Calculated properties

Task: estimate the PBE result for RuCoSi₂ (P2₁, no. 4).
Answer: maximum atom-resolved spin moment 0.682 μ_B

Q: What does PBE give for Cr₂Cu₉Sb₃ (Pm, no. 6)?
A: The maximum atom-resolved spin moment is 3.120 μ_B.

Task: estimate the PBE+U result for EuNi₄Cd₂ (I4/mcm, no. 140).
Answer: maximum atom-resolved spin moment 6.740 μ_B

Q: What does PBE give for CrFe11Si4 (R-3m)?
A: The maximum atom-resolved spin moment is 2.580 μ_B.

Q: What does mBJ give for CdMnS₂ (Cm, no. 8)?
A: The maximum atom-resolved spin moment is 4.357 μ_B.

Task: estimate the PBEsol result for V₂GeO₄F₂ (Pnma, no. 62) (-2% biaxial strain in the (100) plane).
Answer: maximum atom-resolved spin moment 1.451 μ_B, E_strain 4.411 meV/atom and mean in-plane normal stress in the tension-positive convention -3.315 GPa

Task: estimate the PBE+U result for a sheet of cobalt dichloride.
Answer: maximum atom-resolved spin moment 2.679 μ_B

Task: estimate the r2SCAN result for TlMn₃Fe₄O₁₂ (C2/m, no. 12).
Answer: maximum atom-resolved spin moment 4.060 μ_B

As measured, Fe3O4 (Fd-3m) has an ordered moment of 3.82 μB (single crystal, for Fe, 298 K, A (tetrahedral) site, 1.2% Ti, room temperature uncertain).
Q: What does PBEsol give for magnetite (ferrosoferric oxide) (Fd3̄m, no. 227)?
A: The maximum atom-resolved spin moment is 3.357 μ_B.

Q: What does r2SCAN give for NaTl2NiF6 (Fm-3m)?
A: The maximum atom-resolved spin moment is 1.990 μ_B.

Q: What does r2SCAN give for Li4Mn5Sb3O16 (Cm)?
A: The maximum atom-resolved spin moment is 4.520 μ_B.

Task: estimate the PBEsol result for GdGa₂AlO₆ (R3, no. 146) (+1.5% uniaxial strain along [0001]).
Answer: maximum atom-resolved spin moment 6.780 μ_B, E_strain 1.449 meV/atom and uniaxial stress (+ tensile, − compressive) 3.296 GPa

Task: estimate the PBEsol result for Co₃Zn₂O₈ (P6₃mc, no. 186) (-1% biaxial strain in the (0001) plane).
Answer: maximum atom-resolved spin moment 0.599 μ_B, E_strain 2.413 meV/atom and mean in-plane normal stress in the tension-positive convention -3.463 GPa

Experiment gives NiWO4 (P2/c) an ordered moment of 2.25 μB (for Ni, by neutron diffraction, on a single crystal).
Task: estimate the BLYP result for wolframite nickel(II) tungstate (remark: not the ground state).
Answer: maximum atom-resolved spin moment 1.558 μ_B

Experimentally, MnGeO3 (R-3) has an ordered moment of 4.6 μB (for Mn, at 4.2 K, by neutron diffraction, on a powder).
Task: estimate the PBEsol result for ilmenite-type manganese metagermanate (R3̄, no. 148).
Answer: maximum atom-resolved spin moment 3.953 μ_B

Task: estimate the PBE+U result for NaSrVO₄ (Pnma, no. 62).
Answer: maximum atom-resolved spin moment 0.000 μ_B

Task: estimate the SCAN result for Ag2CoSnS4 (Fmm2).
Answer: maximum atom-resolved spin moment 2.263 μ_B

Q: What does LDA give for LiFeNbO4 (Imma) (+2.4% uniaxial strain along [100], other dimensions held)?
A: The maximum atom-resolved spin moment is 3.358 μ_B, the E_strain is 2.687 meV/atom and the uniaxial stress (+ tensile, − compressive) is 3.537 GPa.

Task: estimate the optB88-vdW result for CdMn₂GeO₆ (P3̄m1, no. 164) (on the lattice of CdMn2SiO6).
Answer: maximum atom-resolved spin moment 3.384 μ_B

Task: estimate the PBEsol0 result for Sr₂GeMnO₆ (P3̄m1, no. 164) (at 3 GPa) (remark: not the ground state).
Answer: maximum atom-resolved spin moment 2.592 μ_B

Task: estimate the r2SCAN result for MnSe2O6 (P21/c) (-1.5% uniaxial strain along [001]).
Answer: maximum atom-resolved spin moment 2.817 μ_B, E_strain 0.580 meV/atom and uniaxial stress (+ tensile, − compressive) -0.740 GPa

Q: What does PBEsol+U give for MnHfO₃ (R3c, no. 161) (+1.5% biaxial strain in the (0001) plane)?
A: The maximum atom-resolved spin moment is 4.594 μ_B.

Task: estimate the PBE result for Ag₂MnSnS₄ (I4̄2m, no. 121).
Answer: maximum atom-resolved spin moment 4.100 μ_B

Q: What does LDA+U give for Cd₂MnS₃ (Imm2, no. 44) (+2.25% uniaxial strain along [010])?
A: The maximum atom-resolved spin moment is 4.451 μ_B.